DFT results

2H-SnS2 (P-3m1) by PBE+D3(BJ) => lattice constant a 3.669 Å, lattice constant c 5.806 Å, density 4.484 g/cm³, mean distance to the nearest neighbour 2.583 Å, shortest distance from S to its first shell of neighbours 2.583 Å, longest distance from S to its first shell of neighbours 2.583 Å [expt.: a = 3.646, c = 5.893 Å (trigonal layered, single crystal, single-crystal XRD), density 4.49 g/cm³]
NbTaLi2O6 (R-3), at 4 GPa by DFT-PBE => lattice constant a 5.157 Å, lattice constant c 13.76 Å, density 6.033 g/cm³, mean distance to the nearest neighbour 1.970 Å, shortest distance from O to its first shell of neighbours 1.965 Å, longest distance from O to its first shell of neighbours 1.990 Å
Al2Cu3 (C2/m), +1% biaxial strain in the (001) plane by DFT-PBEsol => lattice constant a 8.714 Å, lattice constant b 2.935 Å, lattice constant c 6.350 Å, density 6.356 g/cm³, mean distance to the nearest neighbour 2.529 Å, shortest distance from Cu to its first shell of neighbours 2.529 Å [expt.: unstrained Al2Cu3 (δ): density 6.25 g/cm³]
PtAs2 (platinum diarsenide) (Pa-3) by PBE+D3(BJ) => lattice constant a 5.992 Å, density 10.65 g/cm³, mean distance to the nearest neighbour 2.452 Å, shortest distance from Pt to another atom 2.500 Å [expt.: a = 5.968 Å (pyrite, 298 K, X-ray diffraction), density 10.58 g/cm³ (sperrylite, natural crystal)]
ZrHfS2Se2 (C2), C2 order with 67% unlike pairs by DFT-r2SCAN => lattice constant a 8.462 Å, lattice constant b 10.82 Å, lattice constant c 5.941 Å, density 4.213 g/cm³, mean distance to the nearest neighbour 2.431 Å
CrYCsO4 (Pbcm) by PBE+U => lattice constant a 14.10 Å, lattice constant b 5.603 Å, lattice constant c 5.518 Å
Pb7S4Se3 (R-3m) by DFT-PBE => lattice constant a 4.311 Å, lattice constant c 73.93 Å, density 7.602 g/cm³, mean distance to the nearest neighbour 3.037 Å, shortest distance from S to its first shell of neighbours 3.014 Å, longest distance from S to its first shell of neighbours 3.018 Å
Ni3Fe2Mn (P4/mmm), -1.6% biaxial strain in the (001) plane by DFT (LDA) => lattice constant a 2.354 Å, lattice constant c 10.82 Å, density 9.489 g/cm³, mean distance to the nearest neighbour 2.354 Å, shortest distance from Fe to its first shell of neighbours 2.354 Å, longest distance from Fe to its first shell of neighbours 2.472 Å
Sn3Zr2Se10 (C2/m), +1% biaxial strain in the (100) plane by PBE+D3(BJ) => lattice constant a 13.70 Å, lattice constant b 3.828 Å, lattice constant c 14.66 Å, density 5.771 g/cm³, mean distance to the nearest neighbour 2.712 Å, shortest distance from Se to its first shell of neighbours 2.688 Å
GaInY2O6 (P-6m2) by DFT-PBE => lattice constant a 3.628 Å, lattice constant c 11.97 Å, density 5.576 g/cm³, mean distance to the nearest neighbour 2.084 Å, shortest distance from O to its first shell of neighbours 1.882 Å, longest distance from O to its first shell of neighbours 2.321 Å
GeSi3O8 (C2), +4.5% biaxial strain in the (001) plane by DFT-PBE => lattice constant a 7.508 Å, lattice constant b 7.500 Å, lattice constant c 7.089 Å, density 2.370 g/cm³, mean distance to the nearest neighbour 1.649 Å, shortest distance from Si to its first shell of neighbours 1.632 Å
AlScN2 (R3m), at 1.5 GPa by DFT-PBEsol => lattice constant a 3.240 Å, lattice constant c 16.16 Å, density 3.389 g/cm³, mean distance to the nearest neighbour 1.942 Å
WTiSi2 (Pmc21) by DFT-PBE => lattice constant a 3.958 Å, lattice constant b 4.847 Å, lattice constant c 6.058 Å, density 8.226 g/cm³, mean distance to the nearest neighbour 2.501 Å
Cu2Mn (Pnma), +1.5% uniaxial strain along [100] by DFT-PBE => lattice constant a 5.302 Å, lattice constant b 3.619 Å, lattice constant c 7.905 Å, density 7.972 g/cm³, mean distance to the nearest neighbour 2.557 Å, shortest distance from Mn to its first shell of neighbours 2.524 Å
Zr5CP4 (R-3m), at 6 GPa by DFT-PBEsol => lattice constant a 3.550 Å, lattice constant c 44.71 Å, density 6.045 g/cm³, mean distance to the nearest neighbour 2.509 Å, mean distance from the P site to its 6 nearest neighbours 2.575 Å
InGaPSb (Pmm2) by DFT-PBE => lattice constant a 4.254 Å, lattice constant b 4.314 Å, lattice constant c 6.129 Å, density 4.980 g/cm³, mean distance to the nearest neighbour 2.559 Å
ZrHf3O8 (P-42m), -0.75% biaxial strain in the (001) plane by DFT-r2SCAN => lattice constant a 5.029 Å, lattice constant c 5.227 Å, density 9.479 g/cm³, mean distance to the nearest neighbour 2.052 Å, shortest distance from Zr to its first shell of neighbours 2.068 Å, longest distance from Zr to its first shell of neighbours 2.068 Å
Zr3HfO8 (I-42m), +1% uniaxial strain along [110] by DFT-PBEsol => lattice constant a 5.073 Å, lattice constant c 10.33 Å, density 7.248 g/cm³, mean distance to the nearest neighbour 2.071 Å, shortest distance from O to its first shell of neighbours 2.065 Å, longest distance from O to its first shell of neighbours 2.084 Å
gamma-dicalcium silicate by DFT-r2SCAN => lattice constant a 11.23 Å, lattice constant b 6.766 Å, lattice constant c 5.088 Å, density 2.960 g/cm³, mean distance to the nearest neighbour 1.831 Å, shortest distance from Ca to another atom 2.296 Å [expt.: a = 11.224, b = 6.778, c = 5.081 Å (diffraction, on the paper's own axes), density 2.97 g/cm³ (γ (shannonite))]
Ga2Cr3V3 (Pmm2) by DFT-PBE => lattice constant a 4.695 Å, lattice constant b 4.701 Å, lattice constant c 4.666 Å, density 7.229 g/cm³, mean distance to the nearest neighbour 2.375 Å, shortest distance from Cr to its first shell of neighbours 2.237 Å
MnFePt2 (Pmmm) by DFT-PBEsol => lattice constant a 2.725 Å, lattice constant b 3.662 Å, lattice constant c 5.447 Å, density 15.30 g/cm³, mean distance to the nearest neighbour 2.654 Å
Co8Mn2LaHo (Immm) by DFT-PBE => lattice constant a 4.892 Å, lattice constant b 8.027 Å, lattice constant c 8.979 Å
HfZrO4 (HZO) (I41/a), +0.5% uniaxial strain along [001] by DFT-r2SCAN => lattice constant a 5.064 Å, lattice constant c 10.45 Å, density 8.269 g/cm³, mean distance to the nearest neighbour 2.050 Å, shortest distance from O to its first shell of neighbours 2.044 Å, longest distance from O to its first shell of neighbours 2.081 Å
IF3 (iodine trifluoride) (Cmc21) by rev-vdW-DF2 (remark: doubtful) => lattice constant a 5.308 Å, lattice constant b 7.844 Å